Calculated properties

Calculations on cubic KPbCl3 with LAK yield a me* of 0.31 m0.
Calculations on Pt4GeSi3 (Pm, No. 6) (+0.5% biaxial strain in the (001) plane) with GGA-PBE yield a largest Pt–ligand distance in the first coordination shell of 3.050 Å and a strain perpendicular to the (001) plane of -0.483 %.
With r2SCAN+rVV10, we obtain for 3R-TaSe2 (R3m, No. 160) (started as R3m (form 1)) a computed electronic band gap of 0.00 eV. Measurements on TaSe2 (R3m) find a band gap of 0 eV (a metal, no gap).
Calculations on W3MoSe4Te3S (Pm, No. 6) (+1.12% shear strain between [100] and [010]) with LDA (remark: doubtful) yield a me* of 0.44 m0.
With r2SCAN+rVV10, we obtain for ZnSnO2 (P4mm, No. 99) a me* of 0.52 m0.
With PBE+D3(BJ), we obtain for WS2 (P6_3/mmc, No. 194) a hole effective mass (harmonic mean over directions) of 0.633 m0. Measurements on WS2 (single layer, P63/mmc) find a hole mass of 0.4 m_e (monolayer, film, 110 K, ARPES).
With LAK, we obtain for AgNi2Al (F-43m) (at 12 GPa) a volume per atom of 12.6 Å³/atom.
With GGA-PBE, we obtain for a 2D slab of HfSSe an ionization potential of 5.85 eV.